Calculations on the hafnium nickel antimonide Hf₆NiSb₂ (No. 189) with PET-OMat-S (machine-learned potential) yield a mean atomic volume of 20.8 Å^3/atom.
Calculations on InGaAl4N6 (P3m1) (at 5 GPa) with PBEsol yield a mean atomic volume of 11.1 Å^3/atom.
With LDA, we obtain for the scandium aluminum bismuth oxide Sc₂AlBiO₆ (No. 146) ((0001) biaxial strain, ε = +2%) a mean atomic volume of 11.4 Å^3/atom.
Calculations on NiFe3N (Pm-3m) with MACE-MPA-0 (machine-learned potential) yield a mean atomic volume of 10.5 Å^3/atom.
With LAK, we obtain for the La-Ni-Ga compound LaNiGa₂ (No. 65) (12 GPa) a mean atomic volume of 18.5 Å^3/atom.
With GFN1-xTB (tight binding), we obtain for the indium gallium aluminum phosphide In₂GaAlP₄ (No. 82) a mean atomic volume of 23.8 Å^3/atom.
Calculations on W₄SSe₆Te (No. 8) ((100) biaxial strain, ε = -0.75%) with rev-vdW-DF2 yield a mean atomic volume of 20.7 Å^3/atom.
With PBEsol, we obtain for ordered PdGe₀.₅Si₀.₅ (No. 31) (uniaxially strained by +0.75% along [001]) a mean atomic volume of 15.2 Å^3/atom.
Calculations on the magnesium cadmium zinc oxide MgCdZnO₃ (No. 44) (uniaxially strained by +1.5% along [100]) with PBE yield a mean atomic volume of 13.8 Å^3/atom.
In experiments on Ni6MnO8 (Fm-3m), the volume is 9.60 Å³/atom (diffraction). With r2SCAN, we obtain for murdochite-type Ni₆MnO₈ (remark: not the ground state) a mean atomic volume of 9.7 Å^3/atom.
With LDA, we obtain for wurtzite AlP (No. 186) ((11-20) biaxial strain, ε = -1.2%) a mean atomic volume of 19.8 Å^3/atom.
In experiments on unstrained SiO2 (P3121), the volume is 12.56 Å³/atom (diffraction). Calculations on SiO2 (C2/c) (-0.75% uniaxial strain along [100]) with PET-OMAD-S+D3(BJ) (machine-learned potential) yield a mean atomic volume of 13.9 Å^3/atom.
With PET-OMat-S (machine-learned potential), we obtain for Cu₄OCl₂ (No. 139) (6 GPa) a mean atomic volume of 14.0 Å^3/atom.
Calculations on Au₂Ni₂Pd₂InGe (No. 156) with PBEsol yield a mean atomic volume of 15.3 Å^3/atom.
With PET-OMat-S (machine-learned potential), we obtain for Sn₄GeSi₇ (No. 8) (uniaxially strained by +1% along [010]) a mean atomic volume of 25.6 Å^3/atom.
Calculations on InBiOF₅ (No. 12) with PBEsol yield a mean atomic volume of 14.6 Å^3/atom.